Calculated properties

* Mg7ZnO8 [R-3m]: HSE06 calculated Eg (direct) 5.418 eV
* Hf2TaMoS4Se4 [C2/m]: HISS (remark: not the ground state) magnetic moment 0.25 μ_B/atom
* ordered Hf0.5Zr0.5S2 [P2/m]: SevenNet-0+D3(BJ) (machine-learned potential) volume 21.6 Å³ per atom
* Cs2CaCd2Te4 [C2/m]: PET-MAD-S 1.6 (machine-learned potential) Hill-averaged shear modulus GH 12.62 GPa, VRH-averaged elastic modulus E 31.29 GPa, Poisson's ratio νH in the Hill approximation 0.240, aggregate compressional wave velocity VP 2.715 km/s, aggregate shear-wave velocity VS 1.588 km/s, Debye temperature from elastic constants 155.4 K
* MgPt3 [Pm-3m]: HSE06 average DOS within approximately ±0.2 eV of the Fermi level 0.684 states/eV per atom, mean Fermi velocity ⟨vF⟩ 5.395 10⁵ m/s
* Fe5CoAl3Si3 [Imm2]: MACE-MPA-0 (machine-learned potential) Hill-averaged shear modulus GH 131.1 GPa, VRH-averaged elastic modulus E 334.9 GPa, highest Gamma-point phonon wavenumber of the calculated cell 384.5 cm^-1, E_mix (ref. Co2AlSi and Fe2AlSi, both Fm-3m) -14.97 meV/atom, Poisson's ratio νH in the Hill approximation 0.277, aggregate compressional wave velocity VP 8.114 km/s
* CuRhMg4 [P4/mmm]: SevenNet-l3i5 (machine-learned potential) Hill-averaged shear modulus GH 21.75 GPa, VRH-averaged elastic modulus E 58.60 GPa, elastic constant C11 87.10 GPa, elastic constant C12 68.00 GPa, elastic constant C13 56.93 GPa, elastic constant C33 61.92 GPa
* Sn2Zr3Sc [P-4m2]: MACE-MPA-0 (machine-learned potential) Hill-averaged shear modulus GH 33.06 GPa, VRH-averaged elastic modulus E 87.72 GPa, elastic constant C11 100.9 GPa, elastic constant C12 82.83 GPa, elastic constant C13 61.69 GPa, elastic constant C33 146.8 GPa
* Ge3Si2C3 [Fmm2]: MS2 formation energy per atom 0.34 eV atom⁻¹
* HgMgSrN2 [I4mm]: LDA calculated band gap 0.00 eV
* Al2Ga3N4P [R3m], (10-10)-plane biaxial strain: +0.5%: HSE06 average DOS within approximately ±0.2 eV of the Fermi level 0.049 states/eV per atom, ΔE vs. the undeformed cell 0.702 meV/atom, mean in-plane stress (negative in compression) 1.678 GPa
* SnSe [P3m1], +2.4% biaxial strain in the (0001) plane: r2SCAN+rVV10 ΔE vs. the undeformed cell 5.703 meV/atom, mean in-plane stress (negative in compression) 1.223 GPa
* cotunnite (lead chloride) [Pnma], P = 8 GPa: HSE06 calculated band gap 4.45 eV [observed: PbCl2 (orthorhombic, Pnma) at ambient pressure: band gap = 4.88 eV (298 K)]
* L12 Ir3Ti [Pm-3m], (001)-plane biaxial strain: +1%: HSE06 volume 14.3 Å³ per atom [observed: unstrained Ir3Ti (Pm-3m): volume = 14.21 Å³/atom (diffraction)]
* Cu2GeTe3 (copper germanium telluride) [Imm2], (010)-plane biaxial strain: +2%: r²SCAN (remark: without LO-TO splitting) highest-frequency Γ mode without LO–TO splitting 215 cm^-1
* Sn3SiGe3C3 [Cm]: MACE-MPA-0 (machine-learned potential) incompressibility 79 GPa
* PdPt [P63/mmc], using the PtAu cell parameters: PBEsol+DMFT calculated band gap 0.00 eV
* CuSiS3 [Pmma]: PBEsol+D3(BJ) calculated band gap 0.00 eV
* Cr3Fe3Ir2N2 [Fmmm]: PBEsol (remark: doubtful) magnetic moment 0.25 μ_B/atom
* CuCoBa4O6 [C2/m]: HSE06 volume 17.5 Å³ per atom
* Ni8LiCu3 [P-3m1]: PET-OMat-S (machine-learned potential) Debye temperature from elastic constants 450.3 K
* AgPdSc [I4mm], using the ScAuAg cell parameters: HSE06 calculated band gap 0.00 eV
* Al3Ga4N3Sb4 [R3m]: PET-OMAD-S (machine-learned potential) (remark: without LO-TO splitting) highest-frequency Γ mode without LO–TO splitting 685 cm^-1
* ZnRbSb [P63/mmc]: PET-MAD-S 1.6 (machine-learned potential) incompressibility 27 GPa